Calculated properties

Crystal	Space group	Case	measured	Method	Remark	Result
CoV11(001) slab	#71	t_film = 12.3 Å	-	hybrid DFT (HSE06)	-	DOS within ~0.2 eV of EF 0.804 states/eV per atom
NiIr2Zr	#123	substitutional Hf on the Zr site (HfZr), dopant: Hf, 12.5%	-	DFT (r2SCAN)	-	lattice parameter a 3.929 Å; c lattice constant 3.806 Å; mean distance between the dopant and its 12 nearest neighbours 2.743 Å; ΔV/V (per-atom volumes) -0.123 %
Ag6La5Sr	#65	-	-	DFT (r2SCAN)	-	E_f -0.26 eV/atom
MoNb8(110) slab	#139	t_film = 13.8 Å	-	hybrid DFT (HSE06)	doubtful: it includes the strain energy of another functional's geometry	surface formation energy 2.32 J/m2
Sn5In4	#139	neutral Sn-site vacancy (VSn) (next to 6 In and 6 Sn), cell size N_atoms = 27	-	DFT (PBEsol)	-	DOS within ~0.4 eV of EF 0.485 states/eV per atom
Al6NiTi(010) slab	#12	t_film = 9.8 Å	-	DFT (PBEsol)	-	nearest-neighbor distance averaged over all atoms 2.587 Å; distance between the top and bottom atomic planes of the slab 8.444 Å; minimum nearest-neighbour distance 2.366 Å
AuSrO2	#12	substitutional P on the O site (PO) (4-fold site), 1 in every 12 substituted	-	DFT (PBEsol)	-	total spin moment per cell 1 μB; maximum local spin moment 0.318 μB
ULaAs2	#123	-	-	DFT (PBEsol)	-	lattice parameter a 4.169 Å; c lattice constant 5.887 Å; density 8.550 g/cm³; nearest-neighbor distance averaged over all atoms 2.944 Å; minimum nearest-neighbour distance 2.944 Å
PbN3Br	#62	-	-	DFT (r2SCAN)	-	calculated minimum direct band gap 3.255 eV
CdBaOS	-	slab model of the (11-20) surface, ~8 Å thick, indexed on the ordered crystal's axes	-	DFT (PBEsol)	-	ionization potential (IP) 4.60 eV
CuNi2(110) slab	#15	t_film = 10.7 Å	-	BEEF-vdW	-	DOS within ~0.2 eV of EF 1.510 states/eV per atom; spin polarization near the Fermi level -72.61 %; maximum local spin moment 0.597 μB
PdPtSi2	Pmn21	-	-	DFT (r2SCAN)	-	DOS within ~0.4 eV of EF 0.252 states/eV per atom; G_Hill 76.65 GPa; isotropic Young's modulus in the Voigt–Reuss–Hill (VRH) scheme 201.0 GPa; formation energy referenced to the Pnma phases of PtSi and PdSi -11.73 meV/atom; Voigt-Reuss-Hill Poisson ratio ν_VRH 0.311; longitudinal wave velocity of the polycrystalline aggregate 5.299 km s⁻¹
Pt5Cu4	P1	neutral Cu vacancy (site 2 of 4), 36-atom cell, Pt-rich	-	DFT (r2SCAN)	-	ΔEf 0.98 eV
AlCuRu	#216	substitutional Fe on the Ru site (FeRu), 1 in every 8 substituted	-	DFT (PBEsol)	doubtful: the moment doesn't fit the electron count, so bands are partly filled on this k-mesh	total spin moment per cell 3.037 μB; maximum local spin moment 2.644 μB
Al2GaCuRh2Hf3	#8	neutral Hf antisite on the Rh site (HfRh), cell size N_atoms = 27	-	hybrid DFT (HSE06)	-	DOS within ~0.4 eV of EF 0.355 states/eV per atom
LiZnCl3	Cmc21	sheet, 3 layers	-	r2SCAN+D3(BJ)	-	conduction-band effective mass 0.45 m₀
Pt2SSeTe2	#164	substitutional Br on the S site (BrS), 1 in every 6 substituted	-	rev-vdW-DF2	-	ΔE_sub 0.41 eV
MgSiO3 post-perovskite	Cmcm	Se substituting for Mg, 1 in 6	-	MACE-MPA-0 (machine-learned potential)	-	ΔE_sub 7.56 eV
lithium hexafluorotitanate	#162	-	Li2TiF6 (P42/mnm): volume 10.64 Å³/atom (diffraction)	DFT (LDA)	-	volume 9.6 Å³/atom
Ga2In3Sc3N8	#12	substitutional C on the N site (CN) (site 5 of 5), 1 in every 24 substituted	-	hybrid DFT (HSE06)	-	calculated HOMO-LUMO gap 1.018 eV; total spin moment per cell 1 μB; maximum local spin moment 0.547 μB
CoPtPdNi	I-4m2	(100) surface, 5.6 Å film	-	vdW-DF-cx	-	DOS within ~0.2 eV of EF 1.500 states/eV per atom; maximum local spin moment 2.052 μB
C15 Co2Nb	-	substitutional Ru on the Co site (RuCo), 1 in every 16 substituted	-	DFT (PBEsol)	-	ΔE_sub 0.26 eV
Al4CuIr2	#166	-	-	DFT (PBEsol)	without LO-TO splitting	maximum zone-center phonon frequency (no LO-TO splitting) 365 cm-1
Ti4Sr3BaO12	#123	substitutional Ca on the Sr site (CaSr) (site 1 of 2), 1 in every 6 substituted	-	DFT (r2SCAN)	-	lattice parameter a 3.923 Å; c lattice constant 15.69 Å; mean distance between the dopant and its 12 nearest neighbours 2.747 Å; ΔV/V (per-atom volumes) -0.492 %